Simulation summary

The (11-20) surface of GaAlP2 (R3m) (5.8 Å film) was studied in WC, where its valence band maximum below the vacuum level equals 5.42 eV.

Within HSE, the In_Cd defect in CdZn5STe5 (P3m1, trigonal) (substituted fraction x = 1/4) (remark: doubtful: differences from other cells or methods may come from unequal k-meshes, smearings or other settings) is found to have a calculated largest eigenvalue gap in the neighborhood of the Fermi level of 1.088 eV, a total spin magnetic moment of the cell of 0.000 μ_B and a largest single-site spin moment (m_max) of 0.000 μ_B.

Within SevenNet-0 (machine-learned potential), SiGe (R-3m, rhombohedral) is found to have a volume per atom of 21.8 Å3/atom.

The (0001) surface of InCu3O2 (R-3m) (9.7 Å film) was studied in GGA-PBEsol, where its E_vac − EF equals 4.57 eV.

In experiments on LaVO4 (monoclinic monazite, P21/c), the band gap is 3.5 eV (powder). Within LDA (VWN), t-LaVO4 is found to have a calculated energy gap of 2.96 eV.

A (10-10)-oriented surface of RuNi (R-3m, rhombohedral) (4.5-Å-thick slab) was studied in GGA-PBE, where its specific surface energy equals 2.51 J m⁻².

A (10-10)-oriented surface of NaInO2 (R-3m, rhombohedral) (3.8-Å-thick slab) was studied in WC (remark: doubtful: it includes the strain energy of another functional's geometry), where its specific surface energy equals 1.93 J m⁻².

Experiment gives TaSe2 (P63/mmc) a work function of 5.5 eV (film, 4 layers, in-situ ultraviolet photoemission). Within optB86b-vdW, a 2D form of TaSe2 (P63/mmc, hexagonal) (4L) is found to have an E_vac − EF of 5.61 eV.

In5AlN2Sb4 (Pm, monoclinic) was studied in PBE+D3, where its E_form equals 0.08 eV per atom.

The Pb_Ag defect in AgCuAl3 (P3m1, trigonal) (substituted fraction x = 1/6) was studied in WC, where its N(E) within ~0.4 eV of EF equals 0.299 states/eV per atom.

Within GGA-PBE, HgSnCO (R3m, rhombohedral) is found to have a lowest q = 0 optical phonon frequency ν_opt (minus sign if imaginary) of 33.46 cm⁻¹.

The C_N defect in Hf2N2S (P63/mmc, hexagonal) (substituted fraction x = 1/12) was studied in GGA-PBE, where its unit-cell parameter a equals 3.600 angstrom, its lattice parameter c equals 12.81 angstrom, its average distance from the impurity site to the 4 nearest atoms equals 2.168 angstrom and its change in cell volume per atom equals 0.591 %.

A (11-20)-oriented surface of Al2CS (R3m, rhombohedral) (6.9-Å-thick slab) was studied in HSEsol, where its valence band maximum below the vacuum level equals 5.41 eV.

A (100)-oriented surface of SiGeO4 (Cmmm, orthorhombic) (6.1-Å-thick slab) was studied in revPBE, where its calculated energy gap equals 3.02 eV.

Within rev-vdW-DF2, SnPtS2Se2 (P2/m, monoclinic) is found to have an avg. interlayer spacing of 5.495 angstrom.

The Si_P defect in HfPN3 (Amm2, orthorhombic) (substituted fraction x = 1/6) was studied in HSE, where its calculated largest eigenvalue gap in the neighborhood of the Fermi level equals 2.074 eV and its calculated occupied-unoccupied gap equals 0.000 eV.

Within PW91, a (11-20)-oriented surface of BiP (R3m, rhombohedral) (10.2-Å-thick slab) (remark: doubtful: it includes the strain energy of another functional's geometry) is found to have a specific surface energy of 0.45 J m⁻².

Zr5CN4 (R-3m, rhombohedral) was studied in MACE-MPA-0 (machine-learned potential), where its GH equals 148.3 GPa, its modulus of elasticity (Hill average) equals 373.0 GPa, its stiffness matrix element C11 equals 447.3 GPa, its stiffness matrix element C12 equals 154.6 GPa, its stiffness matrix element C13 equals 169.3 GPa and its stiffness matrix element C33 equals 426.6 GPa.

Within GGA-PBE, a (001)-oriented surface of C49 TiSi2 (7.1-Å-thick slab) is found to have a specific surface energy of 1.67 J m⁻².

Within HSE, Ge4S2SeTe (Pm, monoclinic) is found to have a calculated largest eigenvalue gap in the neighborhood of the Fermi level of 1.121 eV and a calculated occupied-unoccupied gap of 1.121 eV.

Within r²SCAN, the As_Se defect (site 3 of 4) in Zn4SSe3 (Cm, monoclinic) (doped with 8.33% arsenic) is found to have a unit-cell parameter a of 13.74 angstrom, a b lattice parameter of 7.852 angstrom, a lattice parameter c of 6.881 angstrom, an average distance from the impurity site to the 4 nearest atoms of 2.402 angstrom and a change in cell volume per atom of -0.152 %.

Within rev-vdW-DF2, SnGePI (Pmn21, orthorhombic) is found to have a unit-cell parameter a of 3.960 angstrom, a b lattice parameter of 12.16 angstrom, a lattice parameter c of 4.606 angstrom, a crystallographic density Dx of 5.230 g/cm³, a mean NN distance of 2.649 angstrom and an avg. interlayer spacing of 12.16 angstrom.

Mn2InB2 (Cmmm, orthorhombic) was studied in GGA-PBE, where its volume per atom equals 10.6 Å3/atom.

Within GGA-PBE, Y4P2Se2S (P-42m, tetragonal) is found to have a volume per atom of 31.2 Å3/atom.

The Si_Bi defect in rhombohedral BiFeO3 (R3c, rhombohedral) (substituted fraction x = 1/6) was studied in GGA-PBEsol, where its total spin magnetic moment of the cell equals 0.978 μ_B and its largest single-site spin moment (m_max) equals 3.723 μ_B.

Within PET-OMat-S (machine-learned potential), AgInBi (Imm2, orthorhombic) is found to have a volume per atom of 25.6 Å3/atom.

Within r²SCAN, the V_Li (q = 0) defect (next to 4 In and 4 Li) in Li2AgIn (F-43m, cubic) (32-atom cell, chemical potentials of the pure elements) is found to have a formation enthalpy of 0.99 eV.

TiMo3Fe8 (P3m1, trigonal) was studied in EAM (force field), where its volume per atom equals 13.2 Å3/atom.

Within HSE, a (110)-oriented surface of c-BP (11.2-Å-thick slab) is found to have a valence band maximum below the vacuum level of 6.10 eV.

Ti2Sn2S5Se3 (Pm) was studied in rev-vdW-DF2, where its E_form equals -0.83 eV per atom.

CoCu (P-6m2) was studied in SevenNet-l3i5 (machine-learned potential), where its stiffness matrix element C44 equals 53.65 GPa.

The Pb_Ga defect in a sheet of GaSe (at an equibiaxial in-plane strain of +2%, 1 of every 18 replaced) was studied in r²SCAN (remark: doubtful), where its total spin magnetic moment of the cell equals 1 μ_B.